{"compound": "tetragonal BaAgSeF", "space_group": "P4/nmm", "method": "r²SCAN", "volume [A^3/atom]": 22}
{"compound": "hexagonal FeBrCl", "space_group": "P6_3mc", "method": "r2SCAN+rVV10", "volume [A^3/atom]": 23}
{"compound": "monoclinic Mg2CdTe3", "space_group": "Cc", "method": "HSE06", "volume [A^3/atom]": 34}
{"compound": "cubic Th2Ir6B", "space_group": "Fm-3m", "method": "r²SCAN", "volume [A^3/atom]": 16}
{"compound": "tetragonal Ti2WIn", "space_group": "P4/mmm", "method": "r²SCAN", "volume [A^3/atom]": 17}
{"compound": "tetragonal CuGa2AsSe2", "space_group": "I-4m2", "method": "HSE06", "volume [A^3/atom]": 22}
{"compound": "orthorhombic TaNbW", "space_group": "Fmm2", "method": "r2SCAN+rVV10", "volume [A^3/atom]": 17}
{"compound": "AgMgGaTe3", "space_group": "I-42d", "method": "r²SCAN", "volume [A^3/atom]": 32}
{"compound": "monoclinic Ca3Pr2Pb4", "space_group": "P2_1/c", "method": "r²SCAN", "volume [A^3/atom]": 32}
{"compound": "ZnSiAsP", "space_group": "Cc", "method": "r²SCAN", "volume [A^3/atom]": 20}
{"compound": "monoclinic SrAlSiN3", "space_group": "P2_1", "method": "r²SCAN", "volume [A^3/atom]": 12}
{"compound": "monoclinic Cd2Sb2AsI", "space_group": "C2/c", "method": "r2SCAN+rVV10", "volume [A^3/atom]": 31}
{"compound": "K2PaF7", "space_group": "C2/c", "method": "r2SCAN+rVV10", "volume [A^3/atom]": 15, "experiment": "volume 15.15 Å³/atom (100 K, diffraction)"}
{"compound": "hexagonal TlNbSe2", "space_group": "P-6m2", "method": "r²SCAN", "volume [A^3/atom]": 23}
{"compound": "rhombohedral NaFe4As2", "space_group": "R-3m", "method": "r²SCAN", "volume [A^3/atom]": 16}
{"compound": "tetragonal In2GeSe", "space_group": "I-42d", "method": "HSEsol", "volume [A^3/atom]": 29}